Q: What does PBE give for Cs3TiF7 (P4/mbm) (-1.2% biaxial strain in the (001) plane)?
A: The calculated band gap is 3.1 eV.

Q: What does HSE06@PBE give for Na2Se5Si2 (Cmcm, No. 63) (-2.25% biaxial strain in the (100) plane)?
A: The calculated band gap is 3.4 eV.

Task: estimate the GFN1-xTB (tight binding) result for beta-trisilicon tetranitride (P6_3/m, No. 176) (-2.25% biaxial strain in the (10-10) plane).
Answer: calculated band gap 4.7 eV
As measured, unstrained Si3N4 (Fd-3m) has a band gap of 4.85 eV (powder, soft X-ray emission and absorption).

Q: What does HSE03 give for argutite (germanium oxide) (at 4.5 GPa)?
A: The calculated band gap is 3.0 eV.
As measured, GeO2 (rutile, P42/mnm) at ambient pressure has a band gap of 4.68 eV.

Q: What does rev-vdW-DF2 give for β-tin(II) selenide (Cmcm, No. 63) (+0.8% biaxial strain in the (010) plane) (remark: doubtful)?
A: The calculated band gap is 0.5 eV.
Experiment gives unstrained SnSe (B29, Pnma) a band gap of 0.88 eV.

Q: What does LDA give for Rb3TaO8 (I-42m)?
A: The calculated band gap is 3.4 eV.

Q: What does HSE06@PBE give for MoO9W2 (Cmmm, No. 65) (+1% biaxial strain in the (010) plane)?
A: The calculated band gap is 1.8 eV.

Q: What does HSE06 give for OSrTeZn (Cmcm, No. 63)?
A: The calculated band gap is 1.3 eV.

Task: estimate the HSE06@PBE result for AlGaSe3 (C2/m, No. 12) (at 2 GPa).
Answer: calculated band gap 1.1 eV

Task: estimate the HSE06@PBE result for AlNaS2 (I4_1/amd, No. 141).
Answer: calculated band gap 3.1 eV

Q: What does HSE06@PBE give for sphalerite zinc telluride (-1.5% biaxial strain in the (001) plane, other dimensions held)?
A: The calculated band gap is 2.1 eV.
Experiment gives unstrained ZnTe (zincblende, F-43m) a band gap of 2.28 eV (300 K).

Task: estimate the GW (G₀W₀@PBE) result for Mg2O3Zn (P-3m1, No. 164) (-1.2% uniaxial strain along [0001]).
Answer: calculated band gap 4.8 eV